Simulation summary

When HfNb2WN4 (space group Pmm2) is calculated with DFT (r2SCAN), the calculated band gap is 0.00 eV.
We ran hybrid DFT (HSE06) on Sr4Sb3AsH4 (space group Cm) and found that its calculated band gap is 0.78 eV.
We ran rev-vdW-DF2 on GeP (space group R$\bar{3}$m, no. 166) (using the SiP cell parameters) and found that its calculated band gap is 0.00 eV. As measured, unstrained GeP (C2/m) has a band gap of 0.9 eV.
When Mg$_2$CaSb$_2$ (space group P$\bar{3}$m1, no. 164) (+1% strain applied along the [11$\bar{2}$0] axis) is calculated with revPBE0, the calculated band gap is 1.91 eV.
When Ga2S5 (space group C2/m) is calculated with r²SCAN+rVV10, the calculated band gap is 1.62 eV.
We ran vdW-DF-cx on VAg$_2$PO$_6$ (space group C2/m, no. 12) and found that its calculated band gap is 1.77 eV.
When triclinic CaGe$_2$O$_5$ ((100) biaxial strain, ε = +2%) is calculated with AM05, the calculated band gap is 2.49 eV.
We ran r²SCANh on Cd$_4$MgTe$_5$ (space group I$\bar{4}$m2, no. 119) ((001) biaxial strain, ε = -1%) and found that its calculated band gap is 1.97 eV.
When Bi$_2$Sr$_2$O$_7$ (space group Imma, no. 74) (-1.6% strain applied along the [001] axis) is calculated with M06-SX, the calculated band gap is 2.27 eV.
When AlNi$_2$Y (space group P6$_3$/mmc, no. 194) is calculated with DFT (r2SCAN), the calculated band gap is 0.00 eV.
We ran DFT (r2SCAN) on Pd$_3$Cs$_2$Se$_4$ (space group Fmmm, no. 69) (using the Cs$_2$Ni$_3$Se$_4$ cell parameters) and found that its calculated band gap is 0.96 eV.
When ZrSiP2 (space group Pm) is calculated with DFT (PBEsol), the calculated band gap is 0.00 eV.